Computed values

Q: What does r²SCAN+D3(BJ) give for Ga7AlTe2Se6 (space group No. 156) (uniaxial [1-100] strain of -1%)?
A: The calculated electronic band gap is 1.06 eV.

Q: What does r2SCAN meta-GGA give for Co3AuSn2 (space group P-3m1) (spins ferromagnetic)?
A: The calculated electronic band gap is 0.00 eV.

Q: What does M06-2X give for Cu2HgSnTe4 (space group No. 39)?
A: The calculated electronic band gap is 2.86 eV.

Q: What does PBEsol0 give for BaAg2SiSe2Te2 (space group No. 42) (uniaxial [001] strain of +3%)?
A: The calculated electronic band gap is 1.97 eV.

Q: What does r²SCAN+SOC give for SnReS2Se2 (space group Pm) (at 4 GPa)?
A: The calculated electronic band gap is 0.00 eV.

Task: estimate the PBE0 result for AgAlGeS4 (space group No. 5).
Answer: calculated electronic band gap 3.25 eV

Task: estimate the DFT (PBEsol) result for ZrB12 (space group No. 225) (+2% biaxial (001) strain at constant perpendicular cell length).
Answer: calculated electronic band gap 0.00 eV
Experiment gives unstrained ZrB12 (Fm-3m) a band gap of 0 eV (a metal, no gap).

Task: estimate the rVV10 result for Ti2Br5Cl (space group No. 38) (remark: doubtful: the gap is so narrow that the bands may be crossed or inverted).
Answer: calculated electronic band gap 0.02 eV